## Th$_{2}$NSbO (P3m1)
DFT-LDA results
average volume per atom: 20.7 Å3/atom

## HfZrRu$_{2}$Sb$_{2}$ (hafnium zirconium ruthenium antimonide) (P-4m2)
HSEsol results
average volume per atom: 20.2 Å3/atom

## Pb$_{2}$MgCrO$_{6}$ (lead magnesium chromium oxide) (I4/m)
PET-MAD-S 1.6 (machine-learned potential) results
average volume per atom: 11.7 Å3/atom

## CrB-type scandium monosilicide
GAM results
average volume per atom: 16.7 Å3/atom

## CuAu-ordered copper indium sulfide
GGA-PBEsol results
average volume per atom: 20.8 Å3/atom
lab value: CuInS2 (I-42d): volume 21.04 Å³/atom (diffraction)

## CsCuSe (cesium copper selenide) (Cmcm), ε_[100] = -2.4%, uniaxial
PBE0+SOC results
average volume per atom: 37.2 Å3/atom

## iodine pentafluoride (Cmc2$_{1}$)
PET-OMAD-S+D3(BJ) (machine-learned potential) results
remark: doubtful: it relaxed to a cell whose proportions differ from the given one's by over 8%
average volume per atom: 16.8 Å3/atom
lab value: IF5 (C2/c): volume 15.91 Å³/atom (diffraction)

## Mg$_{2}$Hg$_{4}$STe$_{5}$ (P3m1)
GGA-PBEsol results
average volume per atom: 32.4 Å3/atom

## intermetallic ZrIrCu (Cmcm), P = 20 GPa
SevenNet-0 (machine-learned potential) results
average volume per atom: 15.0 Å3/atom

## DyPtSb (F-43m)
PET-OMat-S (machine-learned potential) results
average volume per atom: 24.1 Å3/atom

## intermetallic SrMgAg$_{5}$ (I-4m2), ε_[001] = -1.5%, uniaxial
GGA-PBEsol results
average volume per atom: 19.8 Å3/atom

## intermetallic V$_{4}$CrFe (P4/mmm), -1% biaxial strain parallel to (001)
DFT-LDA results
average volume per atom: 11.5 Å3/atom

## intermetallic Hf$_{3}$Mo (Immm)
PET-MAD-S 1.6 (machine-learned potential) results
average volume per atom: 20.4 Å3/atom

## InGaPSb (Pmm2), +3% biaxial strain parallel to (100)
r2SCAN meta-GGA results
average volume per atom: 28.4 Å3/atom

## Ra$_{3}$Sr$_{2}$CaSe$_{3}$Te$_{3}$ (Cm)
PET-MAD-S 1.6 (machine-learned potential) results
average volume per atom: 37.8 Å3/atom

## Hf3VN4 (Pmm2)
GGA-PBEsol results
average volume per atom: 10.7 Å3/atom